First-principles data

| formula | space group | system | lab value | method | remark | result |
|---|---|---|---|---|---|---|
| alpha-GeTe | R3m | (0001) in-plane biaxial strain of +2.4% | unstrained GeTe (Fm-3m): volume 27.27 Å³/atom (diffraction) | PBE | - | mean atomic volume 28.6 A^3/atom |
| BAs | Fmm2 | - | BAs (cubic, F-43m): band gap 1.81 eV | rev-vdW-DF2 | doubtful: the gap is so narrow that the bands may be crossed or inverted | calculated E_gap 0.07 eV |
| SrRh₂P₂ | I4/mmm | - | a = 3.937, c = 11.715 Å (single crystal, 297.9 K, single-crystal X-ray diffraction) | PBEsol | - | ρ_calc 6.622 g cm⁻³; average nearest-neighbor distance 2.514 Å; unit-cell edge length a 3.901 Å; unit-cell parameter c 11.71 Å; avg. NN distance at the Sr site (20 neighbors) 3.470 Å |
| Zn2SSe | P3m1 | -1.5% biaxial strain in the (0001) plane, other dimensions held | - | MACE-MPA-0 (machine-learned potential) | - | energy difference ΔE with respect to the unstrained lattice 4.853 meV per atom; ⟨σ∥⟩ (tension positive) -2.442 GPa |